As measured, O3U (Pm-3m) has a volume of 17.82 Å³/atom (diffraction) and a formation enthalpy of -290 kcal/mol, or -3.14 eV/atom (δ, 298 K, solution calorimetry). ReO3-type O3U was studied in the learned potential PET-OMATPES, at its own relaxed structure and not DFT's, where its volume in a learned potential, at its own relaxed structure equals 17.69 Å³ per atom, its formation energy in a learned potential, at its own relaxed structures equals -3.259 eV per atom and its energy above rivals in a learned potential, at its own relaxed structures equals -79 meV per atom. P2Pd3S8 (#164) was studied in r2SCAN, where its electronic permittivity by r2SCAN equals 6.45. H2MnRu (#166) was studied in r2SCAN, where its density equals 8.01 g/cm³, its cohesive energy equals 3.59 eV/atom and its states at Fermi level equals 0.356 per eV per atom. RbBe2CN3 (C2) was studied in r²SCAN+rVV10, where its magnetic moment equals 0.0 μB per atom. Within r²SCAN+U, CrNaO6S (#40) is found to have a magnetic moment of 0.0 μB per atom. Within PBE, C14 Ru2Sc is found to have a bulk modulus of 191 GPa. Within HSE06, BaBr6Th (#15) is found to have a calculated least direct gap of 4.98 eV. As2Au2Li3 (#166) was studied in r2SCAN, where its calculated band gap equals 0.0 eV.